Simulation summary

formula & space group & system & expt. & method & remark & theoretical widest gap near the Fermi level [eV] \\
\hline
tetragonal SrCu2B2O6 & I4/mcm & - & - & HISS & not the ground state; doubtful & 4.394 \\
cinnabar-type HgO & - & Sb-on-Hg substitution, 1/12 substitution & undoped HgO (Pnma): band gap = 2.2 eV (at an unstated temperature) & r2SCAN+rVV10 & doubtful & 0.449 \\